| Formula | Space group | System | Theory | Remark | Result | measured |
|---|---|---|---|---|---|---|
| In2GaPSb2 | Imm2 | - | DFT (LDA) | - | bulk modulus K 55 GPa | - |
| collapsed tetragonal calcium iron arsenide | I4/mmm | - | MACE-MPA-0 (machine-learned potential) | - | cell volume per atom 16.0 Å3/atom | - |
| Pt3Cd3Zn2 | Pmm2 | - | DFT (PBE) | doubtful: it includes the strain energy of another functional's geometry | formation energy per atom -0.18 eV atom⁻¹ | - |
| YSc2In2N5 | Immm | - | DFT (r2SCAN) | - | cell volume per atom 12.6 Å3/atom | - |
| MoSeTe | - | sheet | DFT (PBE) | doubtful | E_vac − E_CBM 3.52 eV | - |
| fcc nickel | - | antiferromagnetic order between adjacent (001) planes | DFT (PBEsol) | - | cell volume per atom 10.3 Å3/atom | Ni (Fm-3m): volume = 10.94 Å³/atom (diffraction) |
| InGaSbCl | P3m1 | - | PET-OMAD-S (machine-learned potential) | doubtful: it includes the strain energy of another functional's geometry | formation energy per atom -0.18 eV atom⁻¹ | - |
| Gd2O3 | P6/mmm | - | DFT (LDA) | - | magnetic moment 2.80 μB/atom | - |